Calculated properties

| crystal | space group | lab value | theory | cell volume per atom [Å^3/atom] |
|---|---|---|---|---|
| La6Ag2Au | P-3m1, no. 164 | - | r2SCAN | 30 |
| rock salt TmN | - | volume 13.90 Å³/atom (diffraction) | r2SCAN | 14 |